With r2SCAN+D3(BJ), we obtain for C8H7BrO2 (P-1) (-2% biaxial strain in the (001) plane) a volume per atom of 10.2 Å³ per atom. In the lab, unstrained C8H7BrO2 (P-1) shows a volume of 10.70 Å³/atom (173 K, diffraction).
With PET-MAD-S 1.6 (machine-learned potential), we obtain for Y$_{3}$Au$_{2}$Al$_{7}$ (R$\bar{3}$m) an E$_{f}$ of -0.64 eV/atom.
With PBEsol, we obtain for MnCoCdSi (P4mm) a DOS within ~0.2 eV of E$_{F}$ of 0.391 states/eV per atom, a Fermi velocity averaged over the Fermi surface of 4.188 10⁵ m/s, a spin polarization around the Fermi energy of 0.91 % and a max. atomic spin moment m$_{s}$ of 2.430 Bohr magnetons.
With GW (G₀W₀@PBEsol), we obtain for LiAgAl$_{2}$Sn$_{2}$Se$_{8}$ (Imm2) a calculated E$_{g}$^dir of 0.649 eV and a median photon energy hν for optical transitions of 5.000 eV.
Calculations on Zr3Ti3Ga2 (P-6m2) with PBEsol+DMFT yield a highest long-lived on-site d-electron moment in the paramagnetic (PM) phase of 0.239 Bohr magnetons, a largest unscreened (instantaneous) d-shell local moment of 1.663 Bohr magnetons and a quasiparticle mass renormalization of 1.189.
With rev-vdW-DF2, we obtain for gamma-GeTe (Pnma) a volume per atom of 27.0 Å³ per atom. In the lab, GeTe (Fm-3m) shows a volume of 27.27 Å³/atom (diffraction).
Calculations on C$_{32}$H$_{16}$O$_{6}$ (P2$_{1}$/c) (at a pressure of 2 GPa) with M06-SX yield a calculated E$_{g}$^dir of 1.712 eV.
With HSE06, we obtain for NbCu$_{2}$Al (P4/mmm) a volume per atom of 14.0 Å³ per atom.
Calculations on YRuIr (Imma) with PET-MAD-S 1.6 (machine-learned potential) yield a G$_{VRH}$ of 50.81 GPa, a Young's modulus E in the Hill approximation of 137.9 GPa, a Voigt-Reuss-Hill Poisson ratio ν$_{VRH}$ of 0.357, a longitudinal sound velocity v$_{l}$ (polycrystalline) of 4.385 km/s, a transverse wave speed c$_{T}$ in a polycrystalline solid of 2.069 km/s and an elastic Debye temperature θ$_{D}$ of 265.4 K.
Calculations on WCo$_{2}$Ni (P4/mmm) (uniaxially strained by +2.4% along [001]) with PBEsol (remark: doubtful: the average over energy may be far from the value at the Fermi level itself, and can even change the other way) yield a DOS within ~0.2 eV of E$_{F}$ of 0.550 states/eV per atom.
Calculations on HfZr2Pt4Ge2Si2 (Immm) with PBEsol yield an elastic Debye temperature θ$_{D}$ of 342.9 K.
With r2SCAN, we obtain for intermetallic TaMoRu3Co3 (P-4m2, tetragonal) (+0.75% shear strain between [100] and [001]) a mean nearest-neighbour distance of 2.619 angstrom, a shortest Ta–X distance (X in the first shell) of 2.615 angstrom and a longest Ta bond length in the first coordination shell of 2.648 angstrom.